Calculated properties

* rhombohedral Mg₄SSeTe₂ [R3m]: DFT-HSE06 volume 28.9 Å3/atom
* LaY3PSbBi2 [Pm]: r2SCAN+D3(BJ) volume 29.6 Å3/atom
* orthorhombic Sn₅Ge₂Pb₃ [Imm2]: MACE-MPA-0 (machine-learned potential) volume 35.1 Å3/atom
* tetragonal InZn₂Y₃ [P4/mmm]: DFT-r2SCAN volume 23.9 Å3/atom
* Cd2ZnSe2Te [Imm2]: DFT-HSE06 volume 29.0 Å3/atom
* triclinic Ti₄Al₂O₁₁ [P1̄]: HSE06+D3(BJ) volume 13.1 Å3/atom
* monoclinic Ru₅Si [P2/m]: HSEsol volume 13.0 Å3/atom
* tetragonal CuAgPS₄ [I4̄], -4.5% isotropic strain within the (001) plane: DFT (LDA) volume 19.7 Å3/atom
* rhombohedral Cu₃K₃P₂ [R3̄m]: PBEsol+D3(BJ) volume 20.9 Å3/atom; vs measured: volume = 23.53 Å³/atom (diffraction)
* tetragonal Ga₂LaSb [P4/mmm]: DFT-PBEsol volume 23.1 Å3/atom
* cubic La₄O [Pm3̄m]: PET-OMAD-S (machine-learned potential) volume 27.4 Å3/atom
* monoclinic InBr₃ [C2/m]: r2SCAN+D4 volume 31.7 Å3/atom; vs measured: volume = 30.33 Å³/atom (diffraction)
* Ba2PbF6 [Immm], +1.6% biaxial strain in the (010) plane: optB88-vdW volume 19.1 Å3/atom
* orthorhombic SnZnCu₂S₂Te₂ [Fmm2]: DFT (LDA) volume 23.0 Å3/atom
* MgZn5S2Se2Te2 [P1]: DFT-r2SCAN volume 24.0 Å3/atom
* rhombohedral Ga₂In₃AsSb₄ [R3m]: DFT-PBEsol volume 30.9 Å3/atom
* tetragonal VP [I4₁md]: optPBE-vdW volume 13.5 Å3/atom; vs measured: VP (P63/mmc): volume = 13.62 Å³/atom (diffraction)
* tetragonal AlInTe₂ [I4/mcm]: PET-MAD-S 1.6 (machine-learned potential) volume 32.2 Å3/atom
* NaGaS2 [I4/mcm]: DFT-HSE06 volume 22.1 Å3/atom
* cubic KRbNaAs [F4̄3m]: HSE12s volume 33.8 Å3/atom
* trigonal Ti₃C₂ [P3̄m1]: DFT-r2SCAN volume 12.1 Å3/atom
* pyrite-type MgO₂, -1.5% isotropic strain within the (001) plane: DFT-PBEsol volume 9.2 Å3/atom
* CoTe2 [Pa-3]: PET-OMat-S (machine-learned potential) volume 21.1 Å3/atom; vs measured: CoTe2 (Pnnm): volume = 21.60 Å³/atom (diffraction)
* rhombohedral BaSiF₆ [R3̄m]: SevenNet-l3i5 (machine-learned potential) volume 13.8 Å3/atom; vs measured: volume = 13.08 Å³/atom (diffraction)
* orthorhombic AlScO₃ [Pmc2₁]: DFT-PBEsol volume 10.0 Å3/atom; vs measured: AlScO3 (Pnma): volume = 9.30 Å³/atom (293 K, diffraction)
* orthorhombic PbBeS₂ [Pmc2₁]: PBEsol+U volume 22.4 Å3/atom
* tetragonal Al₂Ag₂La [I4/mmm], at a pressure of 6 GPa: PET-OMAD-S (machine-learned potential) (remark: doubtful: it relaxed to a cell whose proportions differ from the given one's by over 8%) volume 19.3 Å3/atom
* monoclinic Ag₁₀PtPd [C2/m]: DFT-PBEsol volume 16.2 Å3/atom
* BeZn3S3Te [P3m1]: r2SCAN+rVV10 volume 20.2 Å3/atom
* tetragonal Zn₄CuNi₂ [I4/mmm]: TM volume 13.0 Å3/atom
* trigonal VNbHfN₃ [P312]: DFT-r2SCAN volume 10.8 Å3/atom
* stannite-type SnHgCu₂S₄, -0.75% isotropic strain within the (001) plane: MACE-MPA-0 (machine-learned potential) volume 21.9 Å3/atom